Task: estimate the GW (G0W0@PBE) result for GeSi9 [I-4, No. 82].
Answer: calculated direct band gap 1.687 eV

Q: What does PBEsol give for zinc telluride (ZnTe) [Cmcm, No. 63]?
A: The V/N is 23 A^3/atom.
Measurements on ZnTe (F-43m) find a volume of 28.22 Å³/atom (diffraction).

Q: What does PBE give for ZnCd3Te4 [P-43m, No. 215] (remark: without LO-TO splitting)?
A: The highest optical phonon frequency at Γ is 142 cm⁻¹.

Q: What does r2SCAN give for neodymium copper oxide (Nd2CuO4) [I4/mmm, No. 139] ((001) biaxial strain, ε_∥ = +1.5%, ε_⊥ = 0)?
A: The average DOS within approximately ±0.2 eV of the Fermi level is 1.248 states/eV per atom, the spin polarisation of the electronic states near the Fermi level is 93.21 %, the maximum local spin moment is 2.837 μB, the E(ε) − E(0) is 7.869 meV per atom and the average in-plane normal stress (+ tensile, − compressive) is 6.147 GPa.
When unstrained Nd2CuO4 (I4/mmm) is measured, the ordered moment is 1.3 μB (for Nd, 0.4 K, neutron diffraction).

Q: What does PBEsol give for ScInN2 [R-3m, No. 166] ((0001) biaxial strain, ε = +2.4%)?
A: The calculated direct band gap is 2.124 eV.

Task: estimate the PBE result for In3Al2As2Sb3 [R3m, No. 160] ((0001) biaxial strain, ε = -2%).
Answer: V/N 30 A^3/atom

Q: What does LDA give for CuSnO2 [P4mm, No. 99]?
A: The B_0 is 47 GPa.

Q: What does LDA give for Be4Se3S [P-43m, No. 215] ((111) biaxial strain, ε = -3%)?
A: The E(ε) − E(0) is 20.65 meV per atom and the average in-plane normal stress (+ tensile, − compressive) is -7.415 GPa.